Relaxed structures from a DFT study of interstitial Fe in ZnTe (F-43m)

They can include metastable forms and reference structures, such as a clean host or a free molecule. Learned potentials proposed many of the starting structures, and made any amorphous part.

A periodic cell (FeTe27Zn27, charge +2, atomic moments summing to 3.7 μB), relaxed in r2SCAN+rVV10:
55
Lattice="9.1221 0 -9.1221 0 9.1221 -9.1221 9.1221 9.1221 0" pbc="T T T"
Te 10.631 10.628 -16.736
Te 13.692 13.668 -16.7
Te 16.726 16.726 -16.724
Te 10.645 7.597 -13.675
Te 7.602 10.649 -13.673
Te 13.682 10.657 -13.685
Fe 13.678 13.619 -13.688
Te 10.664 13.669 -13.676
Te 16.711 13.668 -13.69
Te 13.681 16.753 -13.685
Zn 9.107 9.113 -12.193
Zn 6.112 6.159 -12.136
Zn 12.072 12.078 -12.064
Te 13.676 13.668 -10.661
Te 10.646 4.567 -10.645
Te 7.618 7.605 -10.626
Te 13.675 7.596 -10.646
Te 4.571 10.649 -10.643
Te 10.601 10.584 -10.606
Te 16.729 10.639 -10.638
Te 7.601 13.674 -10.644
Te 10.642 16.726 -10.641
Zn 6.115 3.013 -9.099
Zn 3.009 6.121 -9.098
Zn 9.118 6.054 -9.127
Zn 6.05 9.114 -9.137
Zn 12.196 9.116 -9.109
Zn 9.124 12.198 -9.122
Te 7.599 4.566 -7.599
Te 4.569 7.596 -7.599
Te 10.617 7.604 -7.63
Te 7.639 10.585 -7.644
Te 13.673 10.645 -7.601
Te 10.643 13.674 -7.601
Zn 6.185 12.079 -6.169
Zn 6.121 0.042 -6.117
Zn 9.108 3.013 -6.114
Zn 3.049 3.059 -6.074
Zn 0.025 6.122 -6.113
Zn 6.075 6.081 -6.073
Zn 12.126 6.174 -6.118
Zn 3.008 9.111 -6.114
Zn 9.137 9.115 -6.051
Te 4.561 4.561 -4.561
Te 7.599 7.597 -4.57
Te 10.644 10.645 -4.572
Zn 3.005 0.042 -3.002
Zn 0.025 3.013 -3.008
Zn 6.076 3.06 -3.046
Zn 3.049 6.081 -3.047
Zn 9.101 6.123 -3.006
Zn 6.115 9.11 -3.008
Zn 3.008 3.014 -0.014
Zn 6.116 6.123 -0.021
Zn 9.117 9.118 -0.005

A periodic cell (FeTe27Zn27, charge +4), relaxed in r2SCAN+rVV10 with forces of up to 0.11 eV/Å left:
55
Lattice="9.1221 0 -9.1221 0 9.1221 -9.1221 9.1221 9.1221 0" pbc="T T T"
Te 13.705 13.638 -16.761
Te 10.716 10.646 -16.691
Te 16.721 16.634 -16.727
Zn 12.164 9.09 -15.134
Te 10.651 7.575 -13.665
Te 13.704 10.635 -13.698
Te 16.75 13.634 -13.703
Te 13.649 16.629 -13.666
Te 7.62 10.637 -13.615
Te 10.752 13.794 -13.59
Zn 6.284 6.094 -12.172
Zn 9.17 9.086 -12.155
Zn 15.154 9.084 -12.17
Zn 12.164 12.024 -12.164
Fe 12.153 15.318 -12.152
Te 10.65 4.538 -10.653
Te 13.668 7.573 -10.667
Te 16.702 10.636 -10.711
Te 13.575 13.792 -10.745
Te 7.62 7.625 -10.616
Te 4.579 10.607 -10.625
Te 10.622 10.637 -10.634
Te 7.583 13.639 -10.631
Te 10.668 16.646 -10.647
Zn 9.163 6.078 -9.178
Zn 12.159 9.089 -9.195
Zn 6.098 9.131 -9.095
Zn 9.115 12.159 -9.113
Zn 8.91 0.237 -8.893
Zn 6.255 2.9 -8.949
Zn 3.047 6.09 -8.898
Te 10.612 7.627 -7.651
Te 7.608 4.636 -7.597
Te 4.593 7.629 -7.554
Te 7.602 10.643 -7.6
Te 13.605 10.641 -7.635
Te 10.621 13.637 -7.571
Zn 6.299 0.239 -6.311
Zn 12.163 6.093 -6.307
Zn 8.97 2.912 -6.227
Zn 9.11 9.13 -6.104
Zn 6.089 12.16 -6.091
Zn 3.033 3.053 -6.028
Zn 0.041 6.075 -6.034
Zn 6.043 6.078 -6.024
Te 4.551 4.539 -4.553
Te 7.583 7.624 -4.588
Te 10.629 10.604 -4.577
Zn 3.046 0.104 -3.038
Zn 0.051 3.051 -3.048
Zn 6.032 3.055 -3.032
Zn 3.038 6.059 -3.043
Zn 8.937 6.103 -3.027
Zn 3.048 3.053 -0.051
Zn 6.042 6.074 -0.054

A periodic cell (FeTe27Zn27, charge +4, atomic moments summing to 3.7 μB), relaxed in r2SCAN+rVV10:
55
Lattice="9.1221 0 -9.1221 0 9.1221 -9.1221 9.1221 9.1221 0" pbc="T T T"
Te 10.685 10.648 -16.7
Te 13.69 13.664 -16.721
Te 16.711 16.679 -16.715
Zn 9.133 6.096 -15.168
Zn 12.151 9.109 -15.157
Zn 15.203 12.17 -15.202
Te 10.635 7.584 -13.666
Te 13.685 10.633 -13.687
Te 10.634 13.679 -13.674
Te 16.718 13.664 -13.692
Te 13.68 16.73 -13.679
Te 7.604 10.644 -13.614
Zn 9.137 3.085 -12.159
Zn 6.203 6.105 -12.166
Zn 12.152 6.093 -12.153
Zn 15.16 9.108 -12.153
Fe 12.153 15.209 -12.156
Zn 9.145 9.108 -12.146
Zn 12.156 12.057 -12.149
Te 16.7 10.645 -10.69
Te 10.638 4.558 -10.639
Te 7.598 7.617 -10.613
Te 13.664 7.585 -10.64
Te 4.569 10.649 -10.611
Te 10.617 10.633 -10.617
Te 7.582 13.667 -10.616
Te 13.673 13.681 -10.634
Te 10.629 16.732 -10.63
Zn 12.158 3.086 -9.135
Zn 9.147 6.106 -9.145
Zn 15.167 6.097 -9.134
Zn 12.15 9.108 -9.143
Zn 6.079 9.153 -9.097
Zn 9.106 12.181 -9.103
Zn 8.961 0.183 -8.958
Zn 6.2 2.939 -8.982
Zn 3.017 6.106 -8.983
Te 7.593 4.619 -7.593
Te 4.566 7.615 -7.579
Te 10.614 7.616 -7.598
Te 7.597 10.642 -7.594
Te 13.617 10.643 -7.605
Te 10.616 13.666 -7.58
Zn 6.225 0.181 -6.221
Zn 8.986 2.944 -6.191
Zn 12.17 6.108 -6.2
Zn 9.102 9.151 -6.076
Zn 3.027 3.081 -6.045
Zn 6.041 6.101 -6.039
Te 7.582 7.613 -4.566
Te 10.613 10.649 -4.57
Te 4.545 4.558 -4.546
Zn 3.033 0.148 -3.03
Zn 6.046 3.083 -3.023
Zn 8.988 6.107 -3.014

A periodic cell (FeTe27Zn27, atomic moments summing to 2.1 μB), relaxed in r2SCAN+rVV10 with forces of up to 0.11 eV/Å left:
55
Lattice="9.1221 0 -9.1221 0 9.1221 -9.1221 9.1221 9.1221 0" pbc="T T T"
Te 10.642 10.637 -16.726
Te 13.687 13.681 -16.736
Te 16.726 16.721 -16.73
Zn 12.159 9.129 -15.209
Zn 9.126 12.156 -15.206
Zn 15.205 12.173 -15.201
Zn 12.181 15.198 -15.192
Te 10.644 7.596 -13.689
Te 7.602 10.637 -13.685
Te 13.685 10.639 -13.683
Te 10.635 13.687 -13.68
Fe 13.667 13.713 -13.655
Te 16.734 13.684 -13.685
Te 13.682 16.739 -13.684
Zn 9.12 9.118 -12.166
Zn 15.212 9.128 -12.157
Zn 12.159 12.168 -12.154
Zn 9.124 15.211 -12.152
Zn 15.189 15.199 -12.179
Te 7.589 7.579 -10.656
Te 10.646 4.552 -10.648
Te 13.688 7.596 -10.645
Te 4.563 10.637 -10.646
Te 10.646 10.634 -10.648
Te 16.725 10.637 -10.642
Te 7.605 13.676 -10.643
Te 13.681 13.687 -10.632
Te 10.638 16.724 -10.64
Zn 9.123 0.005 -9.121
Zn 9.122 6.079 -9.123
Zn 6.08 9.119 -9.124
Zn 12.167 9.117 -9.12
Zn 3.038 12.153 -9.125
Zn 9.122 12.164 -9.121
Zn 15.207 12.155 -9.123
Zn 6.095 15.208 -9.124
Zn 12.149 15.211 -9.121
Te 7.599 4.552 -7.599
Te 4.557 7.596 -7.601
Te 10.653 7.578 -7.594
Te 7.595 10.636 -7.597
Te 13.682 10.637 -7.603
Te 10.641 13.675 -7.604
Zn 6.091 0.004 -6.093
Zn 3.043 3.045 -6.082
Zn 6.082 6.086 -6.08
Zn 9.126 9.119 -6.081
Zn 9.123 15.209 -6.095
Te 4.562 4.556 -4.563
Te 7.601 7.597 -4.559
Te 10.643 10.637 -4.566
Zn 3.03 0.006 -3.033
Zn 6.084 3.045 -3.042
Zn 3.044 6.086 -3.043
Zn 9.124 12.153 -3.039

A periodic cell (FeTe27Zn27, atomic moments summing to 3.5 μB), relaxed in r2SCAN+rVV10:
55
Lattice="9.1221 0 -9.1221 0 9.1221 -9.1221 9.1221 9.1221 0" pbc="T T T"
Te 13.736 13.679 -16.806
Te 10.641 10.675 -16.737
Te 16.734 16.748 -16.727
Zn 12.156 9.169 -15.214
Zn 12.282 15.143 -15.123
Te 10.657 7.624 -13.689
Te 7.613 10.651 -13.675
Te 13.673 10.684 -13.666
Fe 13.646 13.449 -13.674
Te 16.811 13.675 -13.734
Te 13.68 16.854 -13.697
Te 10.607 13.661 -13.632
Zn 15.085 15.115 -12.302
Zn 12.176 6.106 -12.171
Zn 9.057 9.061 -12.169
Zn 15.226 9.171 -12.144
Zn 12.016 12.092 -12.01
Te 10.651 4.582 -10.65
Te 7.527 7.496 -10.706
Te 13.691 7.626 -10.655
Te 10.56 10.526 -10.572
Te 4.576 10.65 -10.636
Te 16.74 10.682 -10.637
Te 7.611 13.68 -10.643
Te 13.62 13.654 -10.59
Te 10.65 16.75 -10.643
Zn 6.085 9.078 -9.168
Zn 9.128 0.029 -9.125
Zn 6.078 3.055 -9.104
Zn 3.014 6.114 -9.092
Zn 9.115 6.103 -9.128
Zn 12.166 9.072 -9.064
Zn 9.108 12.163 -9.101
Te 7.598 4.572 -7.597
Te 4.556 7.618 -7.591
Te 7.627 10.561 -7.63
Te 13.676 10.646 -7.611
Te 10.642 13.679 -7.604
Te 10.683 7.512 -7.549
Zn 6.182 12.173 -6.175
Zn 6.106 0.067 -6.101
Zn 3.047 3.055 -6.081
Zn 9.113 3.056 -6.08
Zn 0.044 6.123 -6.113
Zn 6.08 6.103 -6.074
Zn 9.165 9.086 -6.079
Te 4.562 4.563 -4.563
Te 7.594 7.618 -4.552
Te 10.639 10.648 -4.573
Zn 3.032 0.068 -3.028
Zn 0.034 3.057 -3.045
Zn 6.085 3.058 -3.042
Zn 9.107 6.118 -3.012
Zn 3.044 3.057 -0.027
Zn 6.123 6.13 -0.04

A periodic cell (FeTe27Zn27, charge -2, atomic moments summing to 2 μB), relaxed in r2SCAN+rVV10 with forces of up to 0.11 eV/Å left:
55
Lattice="9.1221 0 -9.1221 0 9.1221 -9.1221 9.1221 9.1221 0" pbc="T T T"
Te 13.868 13.687 -17.001
Te 10.712 10.682 -16.762
Te 16.789 16.766 -16.789
Zn 12.242 9.202 -15.191
Zn 9.141 12.137 -15.239
Zn 12.521 14.907 -15.033
Zn 14.469 13.16 -14.482
Te 16.995 13.652 -13.883
Te 10.705 7.636 -13.721
Te 7.655 10.616 -13.692
Te 13.663 10.722 -13.659
Te 13.739 16.909 -13.742
Te 10.453 13.669 -13.621
Fe 12.845 13.754 -12.85
Zn 15.028 14.887 -12.533
Zn 9.017 8.945 -12.161
Zn 15.202 9.204 -12.241
Zn 6.125 12.159 -12.173
Zn 11.937 11.796 -11.932
Te 7.477 7.358 -10.774
Te 10.682 4.552 -10.687
Te 13.721 7.641 -10.714
Te 16.767 10.679 -10.708
Te 7.686 13.666 -10.69
Te 10.692 16.771 -10.688
Te 4.645 10.607 -10.65
Te 10.466 10.37 -10.475
Te 13.61 13.657 -10.451
Zn 9.145 6.117 -9.151
Zn 6.274 9.076 -9.165
Zn 3.059 6.18 -9.075
Zn 15.239 12.135 -9.14
Zn 12.158 8.95 -9.024
Zn 9.04 12.086 -9.034
Te 13.689 10.613 -7.662
Te 10.691 13.666 -7.68
Te 7.616 4.537 -7.619
Te 4.61 7.66 -7.595
Te 10.757 7.375 -7.487
Te 7.525 10.64 -7.524
Zn 9.169 9.086 -6.263
Zn 0.149 6.145 -6.191
Zn 6.14 0.075 -6.144
Zn 6.106 6.097 -6.102
Zn 12.18 12.157 -6.121
Te 4.593 4.538 -4.592
Te 7.6 7.66 -4.608
Te 10.662 10.602 -4.636
Zn 3.101 0.087 -3.087
Zn 0.08 3.053 -3.121
Zn 3.077 6.087 -3.075
Zn 9.083 6.183 -3.054
Zn 6.2 6.154 -0.16
Zn 0.058 0.064 -0.05
Zn 3.122 3.06 -0.073

A periodic cell (FeTe27Zn27, charge -2, atomic moments summing to 3.3 μB), relaxed in r2SCAN+rVV10:
55
Lattice="9.1221 0 -9.1221 0 9.1221 -9.1221 9.1221 9.1221 0" pbc="T T T"
Te 10.704 10.599 -16.788
Te 13.806 13.615 -16.824
Te 16.808 16.722 -16.783
Zn 15.283 18.215 -15.288
Zn 12.294 15.049 -15.215
Zn 14.151 13.173 -14.163
Te 16.838 13.563 -13.847
Te 10.671 7.578 -13.721
Te 13.75 10.522 -13.727
Te 7.624 10.603 -13.704
Te 10.456 13.626 -13.697
Te 13.693 16.841 -13.716
Fe 12.709 14.543 -12.73
Zn 15.181 14.978 -12.361
Zn 12.252 12.076 -12.254
Zn 9.12 9.064 -12.166
Zn 6.12 12.151 -12.18
Te 7.556 7.474 -10.763
Te 10.675 4.541 -10.674
Te 13.728 7.582 -10.657
Te 10.662 10.586 -10.678
Te 16.803 10.606 -10.682
Te 10.754 16.637 -10.743
Te 4.623 10.613 -10.647
Te 7.638 13.65 -10.646
Te 13.679 13.611 -10.46
Zn 9.151 6.115 -9.175
Zn 6.251 9.112 -9.152
Zn 3.1 12.169 -9.155
Zn 6.14 15.197 -9.151
Zn 9.226 18.163 -9.221
Zn 6.179 2.935 -9.112
Zn 3.067 6.086 -9.057
Zn 12.167 9.088 -9.128
Zn 9.127 12.046 -9.117
Te 7.639 4.561 -7.641
Te 10.711 7.519 -7.591
Te 4.624 7.611 -7.636
Te 13.711 10.606 -7.621
Te 7.561 10.684 -7.576
Te 10.663 13.645 -7.636
Zn 9.102 2.926 -6.194
Zn 9.135 9.141 -6.231
Zn 6.116 6.087 -6.105
Zn 3.083 9.097 -6.109
Zn 12.194 12.149 -6.109
Zn 9.173 15.185 -6.123
Te 4.597 4.544 -4.588
Te 7.64 7.614 -4.609
Te 10.66 10.612 -4.613
Zn 3.077 0.062 -3.064
Zn 3.075 6.085 -3.063
Zn 9.061 6.088 -3.052
Zn 6.128 9.096 -3.056
Zn 9.164 12.166 -3.096

A periodic cell (FeTe27Zn27, charge -4), relaxed in r2SCAN+rVV10 with forces of up to 0.15 eV/Å left:
55
Lattice="9.1221 0 -9.1221 0 9.1221 -9.1221 9.1221 9.1221 0" pbc="T T T"
Te 13.707 13.585 -16.922
Te 16.819 16.77 -16.925
Te 10.651 10.744 -16.7
Zn 15.195 12.172 -15.208
Zn 18.107 15.269 -15.172
Zn 12.244 9.3 -15.132
Zn 9.418 12.431 -15.055
Te 13.997 16.942 -14.305
Te 10.838 14.267 -13.866
Te 7.752 10.793 -13.757
Te 10.62 7.646 -13.725
Te 16.549 13.758 -13.633
Te 13.627 10.849 -13.516
Zn 14.154 14.974 -12.495
Zn 12.379 17.194 -12.216
Zn 9.028 9.079 -12.135
Zn 6.041 12.055 -12.146
Zn 12.214 12.608 -11.99
Fe 11.924 14.899 -11.598
Zn 9.537 15.143 -11.539
Te 7.412 7.548 -10.845
Te 4.511 10.402 -10.811
Te 10.61 4.556 -10.715
Te 13.667 7.635 -10.707
Te 10.578 10.683 -10.747
Te 16.715 10.753 -10.692
Te 7.572 13.583 -10.595
Te 4.819 5.234 -9.871
Te 11.077 16.778 -9.85
Zn 11.182 13.784 -9.746
Zn 8.999 6.196 -9.273
Zn 6.143 3.22 -9.182
Zn 12.137 9.24 -9.245
Zn 5.996 8.99 -9.114
Zn 8.993 11.981 -9.016
Te 10.579 7.731 -7.804
Te 13.686 10.782 -7.755
Te 7.736 4.661 -7.512
Te 7.5 10.466 -7.518
Te 4.578 7.651 -7.339
Te 10.454 13.431 -7.316
Zn 12.342 6.293 -6.508
Zn 6.381 0.318 -6.441
Zn 9.16 9.097 -5.957
Zn 3.072 2.877 -5.926
Zn 6.266 6.266 -5.943
Te 4.616 4.554 -4.565
Te 10.77 10.414 -4.372
Te 7.814 7.559 -4.233
Zn 9.129 12.165 -3.224
Zn 3.018 6.083 -3.11
Zn 6.102 9.185 -3.108
Zn 3.054 2.9 -0.194
Zn 9.181 9.224 -0.208
Zn 6.075 6.094 -0.069

A periodic cell (FeTe27Zn27, charge -4, atomic moments summing to 1.8 μB), relaxed in r2SCAN+rVV10:
55
Lattice="9.1221 0 -9.1221 0 9.1221 -9.1221 9.1221 9.1221 0" pbc="T T T"
Te 13.896 13.581 -16.889
Te 16.782 16.699 -16.759
Te 10.7 10.667 -16.727
Zn 9.145 12.136 -15.188
Zn 15.209 18.142 -15.194
Zn 12.477 14.957 -15.144
Zn 14.153 13.06 -14.174
Te 16.897 13.529 -13.934
Te 10.663 7.589 -13.722
Te 13.702 10.462 -13.675
Te 7.627 10.588 -13.708
Te 10.459 13.825 -13.727
Te 13.603 16.86 -13.609
Fe 12.777 14.322 -12.775
Zn 15.148 14.924 -12.532
Zn 6.108 12.13 -12.203
Zn 12.215 12.121 -12.181
Zn 9.109 9.063 -12.145
Te 7.553 7.437 -10.818
Te 10.665 4.55 -10.67
Te 13.714 7.569 -10.667
Te 10.669 10.584 -10.663
Te 16.753 10.64 -10.69
Te 7.667 13.642 -10.689
Te 4.625 10.638 -10.617
Te 10.669 16.74 -10.649
Te 13.754 13.842 -10.461
Zn 9.124 6.119 -9.162
Zn 6.268 9.079 -9.205
Zn 15.168 12.11 -9.172
Zn 6.162 15.184 -9.216
Zn 3.064 6.148 -9.057
Zn 12.139 9.055 -9.107
Zn 9.131 12.05 -9.119
Te 10.703 13.645 -7.666
Te 7.635 4.508 -7.649
Te 10.773 7.44 -7.571
Te 4.638 7.652 -7.63
Te 7.603 10.621 -7.6
Te 13.715 10.571 -7.61
Zn 9.194 9.081 -6.252
Zn 0.104 6.048 -6.151
Zn 6.118 6.059 -6.155
Zn 3.079 9.097 -6.115
Zn 12.19 12.121 -6.118
Te 4.602 4.545 -4.604
Te 7.626 7.62 -4.636
Te 10.637 10.623 -4.607
Zn 3.057 6.061 -3.092
Zn 6.125 9.066 -3.071
Zn 9.149 12.185 -3.102
Zn 3.031 0.123 -3.008
Zn 9.065 6.152 -3.043
Zn 0.038 0.025 -0.016
Zn 3.095 3.077 -0.028

A periodic cell (FeTe27Zn27, charge -3, atomic moments summing to 1.3 μB), relaxed in r2SCAN+rVV10 with forces of up to 0.18 eV/Å left:
55
Lattice="9.1221 0 -9.1221 0 9.1221 -9.1221 9.1221 9.1221 0" pbc="T T T"
Te 13.888 13.67 -17.007
Te 10.712 10.684 -16.757
Te 16.79 16.765 -16.789
Zn 9.188 12.196 -15.215
Zn 12.553 14.864 -15.013
Zn 14.44 13.119 -14.459
Te 16.999 13.627 -13.91
Te 10.707 7.641 -13.727
Te 7.676 10.632 -13.708
Te 13.747 16.911 -13.747
Te 13.618 10.721 -13.617
Te 10.479 13.749 -13.646
Fe 12.852 13.736 -12.852
Zn 15.017 14.844 -12.565
Zn 9.015 8.955 -12.159
Zn 6.135 12.15 -12.177
Zn 11.885 11.88 -11.887
Te 7.478 7.351 -10.797
Te 10.679 4.556 -10.682
Te 13.726 7.649 -10.716
Te 4.639 10.597 -10.654
Te 16.764 10.685 -10.71
Te 7.674 13.656 -10.668
Te 10.682 16.74 -10.681
Te 10.457 10.368 -10.464
Te 13.647 13.74 -10.475
Zn 6.275 9.059 -9.178
Zn 15.218 12.191 -9.185
Zn 3.063 6.143 -9.058
Zn 9.133 6.13 -9.14
Zn 12.156 8.958 -9.021
Zn 9.029 12.07 -9.021
Te 13.701 10.63 -7.681
Te 10.67 13.657 -7.67
Te 7.61 4.535 -7.612
Te 4.608 7.658 -7.599
Te 10.777 7.368 -7.488
Te 7.521 10.612 -7.517
Zn 9.182 9.068 -6.262
Zn 0.141 6.139 -6.181
Zn 6.136 0.081 -6.141
Zn 6.109 6.099 -6.105
Zn 3.139 9.207 -6.071
Zn 12.185 12.151 -6.13
Te 4.591 4.539 -4.587
Te 7.6 7.661 -4.604
Te 10.669 10.595 -4.632
Zn 3.096 0.057 -3.084
Zn 0.079 3.057 -3.127
Zn 3.072 6.097 -3.07
Zn 9.06 6.148 -3.058
Zn 6.078 9.213 -3.137
Zn 6.191 6.151 -0.156
Zn 0.07 0.057 -0.064
Zn 3.126 3.061 -0.07

A periodic cell (FeTe27Zn27, charge -1, atomic moments summing to 2.7 μB), relaxed in r2SCAN+rVV10:
55
Lattice="9.1221 0 -9.1221 0 9.1221 -9.1221 9.1221 9.1221 0" pbc="T T T"
Te 10.701 10.615 -16.753
Te 13.818 13.585 -16.844
Te 16.779 16.677 -16.774
Zn 12.344 15.061 -15.262
Zn 14.202 13.143 -14.203
Te 16.863 13.531 -13.863
Te 10.677 7.557 -13.716
Te 13.72 10.53 -13.712
Te 7.642 10.603 -13.696
Te 10.487 13.681 -13.664
Te 13.7 16.878 -13.711
Fe 12.801 14.541 -12.798
Zn 15.256 14.988 -12.395
Zn 9.142 9.047 -12.164
Zn 6.112 12.147 -12.173
Zn 12.239 12.089 -12.232
Te 7.572 7.469 -10.757
Te 10.679 4.514 -10.679
Te 13.712 7.564 -10.673
Te 10.658 10.59 -10.676
Te 16.761 10.614 -10.699
Te 7.644 13.639 -10.652
Te 10.673 16.717 -10.662
Te 4.628 10.602 -10.642
Te 13.661 13.659 -10.478
Zn 9.167 6.092 -9.184
Zn 6.251 9.101 -9.15
Zn 12.158 9.065 -9.151
Zn 3.099 12.151 -9.163
Zn 6.169 2.965 -9.112
Zn 0.033 9.128 -9.147
Zn 9.115 12.036 -9.107
Zn 3.032 6.117 -9.04
Te 7.639 4.55 -7.637
Te 10.714 7.504 -7.599
Te 4.623 7.61 -7.63
Te 13.697 10.598 -7.643
Te 7.554 10.669 -7.572
Te 10.662 13.632 -7.643
Zn 6.185 0.019 -6.181
Zn 9.123 2.972 -6.16
Zn 9.136 9.127 -6.242
Zn 0.07 6.049 -6.117
Zn 6.107 6.077 -6.101
Zn 3.08 9.08 -6.097
Zn 12.185 12.143 -6.104
Te 4.6 4.522 -4.595
Te 7.632 7.612 -4.619
Te 10.655 10.595 -4.622
Zn 3.077 6.049 -3.071
Zn 6.105 9.077 -3.07
Zn 9.178 12.147 -3.097
Zn 3.05 0.082 -3.036
Zn 9.045 6.129 -3.018
Zn 6.118 6.056 -0.064

A periodic cell (FeTe27Zn27, charge +1, atomic moments summing to 2.9 μB), relaxed in r2SCAN+rVV10:
55
Lattice="9.1221 0 -9.1221 0 9.1221 -9.1221 9.1221 9.1221 0" pbc="T T T"
Te 10.636 10.642 -16.731
Te 13.699 13.666 -16.737
Te 16.726 16.727 -16.727
Zn 12.152 9.144 -15.213
Te 10.648 7.605 -13.682
Te 7.599 10.642 -13.681
Te 13.686 10.7 -13.688
Fe 13.696 13.61 -13.678
Te 10.619 13.673 -13.674
Te 16.734 13.667 -13.699
Te 13.683 16.759 -13.684
Zn 6.076 6.099 -12.16
Zn 9.1 9.105 -12.184
Zn 15.215 9.144 -12.151
Zn 12.069 12.141 -12.07
Te 13.682 7.605 -10.651
Te 10.644 4.564 -10.646
Te 7.597 7.573 -10.649
Te 4.564 10.643 -10.644
Te 10.615 10.582 -10.62
Te 16.729 10.642 -10.638
Te 7.6 13.674 -10.643
Te 13.67 13.67 -10.618
Te 10.639 16.727 -10.64
Zn 9.123 0.005 -9.122
Zn 6.106 3.023 -9.101
Zn 3.014 6.116 -9.098
Zn 9.124 6.073 -9.12
Zn 6.061 9.104 -9.146
Zn 12.184 9.106 -9.101
Zn 9.129 12.176 -9.128
Te 7.598 4.564 -7.6
Te 4.562 7.607 -7.595
Te 10.649 7.575 -7.598
Te 7.641 10.576 -7.644
Te 13.678 10.641 -7.599
Te 10.64 13.674 -7.601
Zn 6.188 12.119 -6.187
Zn 6.108 0.028 -6.106
Zn 9.104 3.026 -6.104
Zn 3.045 3.055 -6.076
Zn 0.016 6.114 -6.104
Zn 6.077 6.089 -6.076
Zn 12.164 6.098 -6.076
Zn 9.146 9.104 -6.06
Te 4.561 4.562 -4.562
Te 7.593 7.606 -4.563
Te 10.643 10.643 -4.565
Zn 3.015 0.029 -3.014
Zn 0.015 3.028 -3.019
Zn 6.078 3.055 -3.045
Zn 3.046 6.088 -3.045
Zn 9.102 6.115 -3.014
Zn 3.019 3.028 -0.015
Zn 6.106 6.114 -0.018

A periodic cell (FeTe27Zn27, charge +2, atomic moments summing to 3.7 μB), relaxed in r2SCAN+rVV10:
55
Lattice="9.1221 0 -9.1221 0 9.1221 -9.1221 9.1221 9.1221 0" pbc="T T T"
Zn 9.139 9.133 -18.232
Te 13.685 13.675 -16.755
Te 10.643 10.637 -16.728
Te 16.723 16.718 -16.741
Zn 6.159 9.142 -15.216
Zn 9.134 12.141 -15.212
Zn 15.173 12.153 -15.221
Zn 12.157 15.115 -15.217
Te 10.643 7.605 -13.693
Te 7.604 10.65 -13.681
Te 13.669 10.642 -13.704
Te 10.619 13.675 -13.689
Te 16.706 13.697 -13.741
Te 13.696 16.689 -13.68
Zn 9.148 9.14 -12.19
Zn 15.177 9.137 -12.199
Zn 12.157 12.159 -12.203
Zn 6.186 6.025 -12.066
Zn 3.04 9.145 -12.088
Zn 8.987 3.209 -12.038
Te 13.692 7.602 -10.654
Te 16.721 10.61 -10.658
Te 4.579 10.656 -10.651
Te 10.628 10.67 -10.662
Te 7.6 13.695 -10.652
Te 13.641 13.693 -10.666
Te 10.685 4.574 -10.642
Te 7.611 7.651 -10.643
Te 10.632 16.722 -10.648
Zn 6.218 3.205 -9.263
Zn 9.052 6.028 -9.206
Zn 12.162 9.151 -9.225
Zn 3.04 6.118 -9.112
Zn 6.062 9.137 -9.104
Zn 3.04 12.139 -9.116
Zn 9.118 12.193 -9.141
Te 13.708 10.673 -7.65
Te 7.615 4.575 -7.571
Te 4.557 7.605 -7.605
Te 10.626 7.591 -7.629
Te 7.595 10.67 -7.63
Te 10.636 13.691 -7.626
Zn 3.048 3.148 -6.084
Zn 0.024 6.114 -6.098
Zn 6.07 6.122 -6.085
Zn 3.037 9.127 -6.09
Zn 9.031 9.149 -6.095
Fe 12.185 9.188 -6.063
Te 4.582 4.576 -4.556
Te 7.601 7.6 -4.558
Te 10.603 10.674 -4.544
Zn 3.05 6.118 -3.068
Zn 6.096 3.063 -3.043
Zn 9.119 6.09 -3.044
Zn 6.085 6.09 -0.013

A periodic cell (FeTe27Zn27, charge +2, atomic moments summing to 3.7 μB), relaxed in r2SCAN+rVV10:
55
Lattice="9.1221 0 -9.1221 0 9.1221 -9.1221 9.1221 9.1221 0" pbc="T T T"
Te 10.622 10.591 -16.755
Te 13.678 13.615 -16.743
Te 16.717 16.657 -16.738
Zn 12.145 15.158 -15.228
Zn 9.028 12.052 -15.088
Te 10.632 7.541 -13.711
Te 7.54 10.524 -13.678
Te 13.689 10.589 -13.696
Te 10.633 13.614 -13.699
Te 16.725 13.635 -13.709
Te 13.656 16.657 -13.715
Zn 9.156 9.079 -12.181
Zn 12.187 12.086 -12.161
Zn 15.171 15.127 -12.215
Te 7.545 7.57 -10.722
Te 13.684 7.552 -10.653
Te 4.58 10.523 -10.713
Te 10.629 10.598 -10.66
Te 16.696 10.565 -10.68
Te 7.591 13.614 -10.662
Te 13.668 13.642 -10.662
Te 10.635 16.655 -10.657
Te 10.633 4.487 -10.641
Zn 9.076 6.184 -9.215
Zn 12.19 9.112 -9.171
Zn 3.176 12.043 -9.215
Zn 15.177 12.084 -9.192
Zn 6.087 9.075 -9.11
Zn 9.122 12.128 -9.135
Zn 12.149 15.152 -9.13
Fe 10.45 4.266 -7.792
Te 7.62 4.496 -7.643
Te 4.555 7.543 -7.63
Te 10.638 7.57 -7.629
Te 7.599 10.594 -7.631
Te 13.674 10.609 -7.614
Te 10.633 13.633 -7.627
Zn 6.07 6.082 -6.062
Zn 15.161 9.046 -6.139
Zn 3.083 9.062 -6.057
Zn 9.094 9.111 -6.078
Zn 6.102 12.088 -6.074
Zn 12.142 12.138 -6.108
Zn 9.127 15.149 -6.111
Te 4.555 4.504 -4.589
Te 7.61 7.554 -4.58
Te 10.641 10.605 -4.582
Zn 6.069 3.019 -3.062
Zn 3.084 6.083 -3.078
Zn 12.111 9.048 -3.084
Zn 6.067 9.052 -3.075
Zn 9.07 12.081 -3.072
Zn 9.084 6.049 -3.039
Zn 9.067 9.044 -0.062
Zn 6.095 6.049 -0.047
